According to DFT-PBEsol, Cs2AgInCl6 double perovskite (No. 225) (remark: without LO-TO splitting) has a highest phonon wavenumber at q = 0 (without LO–TO splitting) of 276 cm-1. Measurements on it find a highest zone-centre phonon of 298 cm⁻¹ (powder, Raman spectroscopy). At the DFT-PBEsol level, Ba2Ag2CoO2Se2 (I4/mmm) (remark: without LO-TO splitting) shows a highest phonon wavenumber at q = 0 (without LO–TO splitting) of 391 cm-1. At the DFT-r2SCAN level, CsInCl2 (R-3m) (remark: without LO-TO splitting) shows a highest phonon wavenumber at q = 0 (without LO–TO splitting) of 137 cm-1. According to PET-OMat-S (machine-learned potential), Cu8Co (No. 139) (remark: without LO-TO splitting) has a highest phonon wavenumber at q = 0 (without LO–TO splitting) of 229 cm-1. At the DFT-r2SCAN level, KSbS2 (C2/c) (remark: without LO-TO splitting) shows a highest phonon wavenumber at q = 0 (without LO–TO splitting) of 335 cm-1. According to DFT-HSE06, CaY2Te3 (P-3m1) (remark: without LO-TO splitting) has a highest phonon wavenumber at q = 0 (without LO–TO splitting) of 185 cm-1. At the SevenNet-l3i5 (machine-learned potential) level, CaSnSeO6 (No. 149) (remark: without LO-TO splitting) shows a highest phonon wavenumber at q = 0 (without LO–TO splitting) of 642 cm-1. According to PET-OMat-S (machine-learned potential), Ru2CoAl4 (No. 166) (-1% [11-20] uniaxial strain) (remark: without LO-TO splitting) has a highest phonon wavenumber at q = 0 (without LO–TO splitting) of 348 cm-1. At the PET-MAD-S 1.6 (machine-learned potential) level, Mg2Cu6C (No. 225) (remark: without LO-TO splitting) shows a highest phonon wavenumber at q = 0 (without LO–TO splitting) of 545 cm-1. At the MACE-MPA-0 (machine-learned potential) level, CaLaPt2Zn2 (P-3m1) (remark: without LO-TO splitting) shows a highest phonon wavenumber at q = 0 (without LO–TO splitting) of 186 cm-1. At the N12 level, MgHg4STe4 (Imm2) (-1% uniaxial strain along [001]) (remark: without LO-TO splitting) shows a highest phonon wavenumber at q = 0 (without LO–TO splitting) of 291 cm-1. At the DFT-r2SCAN level, Ca2VN3 (C2/c) (remark: without LO-TO splitting) shows a highest phonon wavenumber at q = 0 (without LO–TO splitting) of 779 cm-1.